We ran GW (G₀W₀@PBE) on TiSiC2 (P-4m2) (-3% biaxial strain in the (110) plane, other dimensions held) and found that its calculated energy band gap is 0.7 eV. We ran PBE on rock-salt MgS (Fm-3m) (+2% uniaxial strain along [001]) and found that its calculated energy band gap is 2.7 eV. We ran PBEsol on Mg2KRbF6 (Fm-3m) and found that its calculated energy band gap is 7.1 eV. When ordered Si0.5Ge0.25Sn0.25 (Pmm2) (+1.5% biaxial strain in the (001) plane) is calculated with LDA, the calculated energy band gap is 0.0 eV. When rock-salt MgSe (+1.8% shear strain between [110] and [001]) is calculated with PBE0@PBE, the calculated energy band gap is 3.3 eV. Measurements on unstrained MgSe (zinc blende, F-43m) find a band gap of 4.05 eV (300 K). When hexagonal GaN (-3% uniaxial strain along [0001]) is calculated with HSE06@PBE, the calculated energy band gap is 3.3 eV. Experiment gives unstrained GaN (2H, P63mc) a band gap of 3.39 eV (direct). We ran LDA on AlIn2SbAs2 (I-4m2) and found that its calculated energy band gap is 0.0 eV. We ran r2SCAN on wurtzite AlN (P63mc) and found that its calculated energy band gap is 4.9 eV. As measured, AlN (P63mc) has a band gap of 6.2 eV (adamantine, 300 K). When ZnSiN2 (P3m1) is calculated with PBE+D3(BJ), the calculated energy band gap is 0.9 eV. When rock-salt CaS (Fm-3m) (+0.8% biaxial strain in the (111) plane) is calculated with HSE06, the calculated energy band gap is 3.3 eV. Experiment gives unstrained CaS (Fm-3m) a band gap of 4.4 eV (indirect). When GeC (R-3m) (+2.4% biaxial strain in the (0001) plane) is calculated with PBE, the calculated energy band gap is 0.7 eV. When B2NAs (P-4m2) (at 3 GPa) is calculated with B3LYP, the calculated energy band gap is 1.6 eV. When double perovskite TaInBa2O6 is calculated with HSEsol, the calculated energy band gap is 5.8 eV. When ordered Mg0.75Zn0.25O (Pm-3m) (-2% biaxial strain in the (001) plane) is calculated with PBE, the calculated energy band gap is 2.1 eV. When BeTe (F-43m) is calculated with HSE06@PBE, the calculated energy band gap is 2.6 eV. When it is measured, the band gap is 2.8 eV. When sulvanite Cu3NbS4 (P-43m) is calculated with r2SCAN, the calculated energy band gap is 1.8 eV. When Na3OCl (Pm-3m) (+1.5% biaxial strain in the (001) plane) is calculated with GW (G₀W₀@PBE), the calculated energy band gap is 4.0 eV. When B3N2Sb (I-4m2) is calculated with LDA, the calculated energy band gap is 0.0 eV. When L11 CuPt (+4.5% uniaxial strain along [0001]) is calculated with LDA, the calculated energy band gap is 0.0 eV. We ran GW (G₀W₀@PBE) on Ga2AlPAs2 (I-4m2) and found that its calculated energy band gap is 2.0 eV. We ran LDA on PdK2Br4 (P4/mmm) (+3% uniaxial strain along [001], other dimensions held) and found that its calculated energy band gap is 0.9 eV. Measurements on unstrained PdK2Br4 (P4/mmm) find an optical gap of 1.82 eV (single crystal, 8 K, optical absorption). We ran GW (G₀W₀@PBE) on rock-salt NaBr (Fm-3m) (-1% biaxial strain in the (110) plane) and found that its calculated energy band gap is 6.6 eV. When unstrained NaBr (NaCl structure, Fm-3m) is measured, the band gap is 7.5 eV (approximate value). We ran PBE on MoCu (P4/mmm) and found that its calculated energy band gap is 0.0 eV. When zinc-blende AlAs (F-43m) (+1.5% biaxial strain in the (110) plane) is calculated with GW (G₀W₀@LDA), the calculated energy band gap is 1.8 eV. When unstrained AlAs (F-43m) is measured, the band gap is 2.16 eV.